Calculated properties

| compound | symmetry | system | experiment | method | remark | result |
|---|---|---|---|---|---|---|
| Bi2Ni2Ga2O9 | Pbam | - | - | PBE+U | - | atomic volume 13.3 Å^3/atom |
| ZnIn2PbO6 | P-6m2, no. 187 | at the lattice parameters of ZnIn2SnO6 | - | GGA-PBE | - | mean distance to the closest neighbouring atom 2.082 angstrom; mean bond length between the Pb site and its 5 nearest neighbours 2.079 angstrom |
| ordered PbS0.25Se0.75 | Pmmm, no. 47 | - | - | r²SCAN+rVV10 | - | atomic volume 28.3 Å^3/atom |
| MgScSe2I | I-4m2 | at 6 GPa | - | r²SCAN | - | computed band gap 2.23 eV |
| Nb3WMo3 | R3m, no. 160 | (0001) in-plane biaxial strain of +1% | - | r²SCAN | - | atomic volume 17.3 Å^3/atom |
| In4Ga2Se5S | - | sheet | - | GGA-PBEsol | doubtful | CBM depth below vacuum 4.28 eV |
| CuAu-ordered GaP0.5As0.5 | P-4m2, no. 115 | - | - | GGA-PBE | doubtful | average high-frequency dielectric constant 12.67; mean long-wavelength refractive index 3.559 |
| CsRbSiBrI5 | Imm2, no. 44 | (001) in-plane biaxial strain of +1.6% | - | r²SCAN | - | lattice constant a 8.198 angstrom; b 8.250 angstrom; c-axis length 11.08 angstrom; mass density 4.257 g/cm^3; mean distance to the closest neighbouring atom 2.924 angstrom; shortest Rb–neighbor distance in the first coordination shell 4.009 angstrom |
| CaC2-type lutetium dicarbide | - | - | - | r²SCAN | - | lowest optical-branch frequency at the BZ center (negative for an imaginary mode) 320.5 1/cm |
| Ga3TeS2 | - | 2D slab | - | GGA-PBE | - | lattice constant a 3.819 angstrom; b 19.65 angstrom; mean distance to the closest neighbouring atom 2.426 angstrom; distance between the outermost atomic planes 5.370 angstrom; shortest S–neighbor distance in the first coordination shell 2.367 angstrom; longest S–X distance (X = first-shell neighbor) 2.410 angstrom |
| Cs2ScTlCl6 | Fm-3m, no. 225 | (001) in-plane biaxial strain of -0.8% | - | GGA-PBEsol | - | mass density 3.751 g/cm^3; mean distance to the closest neighbouring atom 2.789 angstrom; shortest Sc–neighbor distance in the first coordination shell 2.459 angstrom; longest Sc–X distance (X = first-shell neighbor) 2.474 angstrom; εzz (z normal to the (001) plane) 0.254 % |
| BaTiO3 (barium titanate) | Pm-3m, no. 221 | at the lattice parameters of BaSnO3 | unstrained BaTiO3 (cubic perovskite, Pm-3m): bulk modulus = 200 GPa | MACE-MPA-0 (machine-learned potential) | - | bulk modulus K 98 GPa |
| CdSnO2 | I4mm, no. 107 | at the lattice parameters of ZnSnO2 | - | GGA-PBE | - | mean distance to the closest neighbouring atom 2.124 angstrom; mean bond length between the Cd site and its 4 nearest neighbours 2.219 angstrom |
| Bi5SbSe2Te7 | P3m1, no. 156 | (0001) in-plane biaxial strain of -0.5% | - | r²SCAN+D3(BJ) | - | lattice constant a 4.296 angstrom; c-axis length 30.99 angstrom; mass density 7.436 g/cm^3; mean distance to the closest neighbouring atom 3.039 angstrom; shortest Se–neighbor distance in the first coordination shell 2.887 angstrom; longest Se–X distance (X = first-shell neighbor) 3.102 angstrom |
| Ba5Co17Si8 | Amm2 | - | - | GGA-PBE | - | lattice constant a 3.970 angstrom; b 25.69 angstrom; c-axis length 9.297 angstrom |
| CaZnO2 | R3m, no. 160 | - | - | rigid-ion Morse (force field) | without LO-TO splitting | top zone-centre optical mode 633 1/cm |
| ordered PbS0.2Se0.4Te0.4 | Imm2, no. 44 | - | - | PET-MAD-S 1.6 (machine-learned potential) | - | atomic volume 31.3 Å^3/atom |
| ScAlO3 (scandium aluminate) | R3, no. 146 | - | ScAlO3 (Pnma): volume = 9.30 Å³/atom (293 K, diffraction) | SevenNet-0 (machine-learned potential) | - | atomic volume 10.6 Å^3/atom |
| ordered HfW0.5Mo1.5N3 | P3m1, no. 156 | at p = 3 GPa | - | WC | - | electronic DOS in a window of about ±0.4 eV centered on the Fermi energy 0.396 states/eV per atom |
| ScGaN2 | I41/amd | - | - | GGA-PBE | doubtful: it includes the strain energy of another functional's geometry | ΔHf -0.90 eV atom⁻¹ |
| Hg2ZnTe3 | C2 | +1% biaxial strain in the (001) plane | - | GW (G₀W₀@PBE) | - | computed band gap 1.23 eV |
| SnSSe | Pc, no. 7 | - | - | r²SCAN | - | ΔHf -0.40 eV atom⁻¹ |
| PtCu2 | P-3m1, no. 164 | - | - | GGA-PBE | without LO-TO splitting | top zone-centre optical mode 233 1/cm |
| NiGe (nickel germanide) | F-43m, no. 216 | - | - | LDA | - | ΔHf 0.30 eV atom⁻¹ |